[r²SCAN+rVV10] orthorhombic La2NiGa (#38): net magnetic moment μ = 0.00 μB/atom
[r2SCAN] cubic CoPt3 (#221): net magnetic moment μ = 0.77 μB/atom [expt.: saturation moment per atom 0.7 μB]
[r2SCAN] orthorhombic BiSc6Se4 (#63): net magnetic moment μ = 0.00 μB/atom
[LAK] orthorhombic Sr2CaP2 (#36): net magnetic moment μ = 0.00 μB/atom
[r2SCAN] hexagonal SrZn2 (#191): net magnetic moment μ = 0.00 μB/atom
[r²SCAN+rVV10] trigonal CsK2PrSb2O6 (#147) (remark: 4f moments left out): net magnetic moment μ = 0.00 μB/atom
[r2SCAN] cubic Fe7Al (#225): net magnetic moment μ = 2.35 μB/atom
[r²SCAN+rVV10] rhombohedral BiSc(BO3)2 (#148): net magnetic moment μ = 0.00 μB/atom
[r2SCAN] cubic YPd2Al (#225): net magnetic moment μ = 0.00 μB/atom
[HSE06+D3] Cs2Ag2ZrTe4 (C222): net magnetic moment μ = 0.00 μB/atom
[r2SCAN] tetragonal Nb2CoB2 (#127): net magnetic moment μ = 0.41 μB/atom
[r2SCAN] olivine-type Mn2SiS4 (#62): net magnetic moment μ = 0.00 μB/atom
[r²SCAN+U] low-temperature orthorhombic La2NiO4: net magnetic moment μ = 0.00 μB/atom
[r2SCAN] Mn2Fe3Al4 (P-3m1): net magnetic moment μ = 1.49 μB/atom
[r²SCAN+U] triclinic BaV8O16 (#2) (remark: the magnetic order is undecided): net magnetic moment μ = 0.40 μB/atom
[HSE06] orthorhombic Cs2Pt3Se4 (#69): net magnetic moment μ = 0.00 μB/atom
[r2SCAN] tetragonal ScCo2B2 (#139): net magnetic moment μ = 0.00 μB/atom
[r2SCAN] trigonal lithium hexafluorostannate (#162): net magnetic moment μ = 0.00 μB/atom
[r²SCAN+rVV10] tetragonal Ag2CuNbTe4 (#111): net magnetic moment μ = 0.00 μB/atom
[r²SCAN+rVV10] InAl2As3 (Cc): net magnetic moment μ = 0.00 μB/atom
[HSE06] orthorhombic SrGd2O4 (#62): net magnetic moment μ = 0.00 μB/atom
[r2SCAN] tetragonal Ra2HBr2F (#129): net magnetic moment μ = 0.00 μB/atom
[r2SCAN] LiTaO2 (R3m): net magnetic moment μ = 0.00 μB/atom
[r²SCAN+rVV10] β-sodium disulfide: net magnetic moment μ = 0.00 μB/atom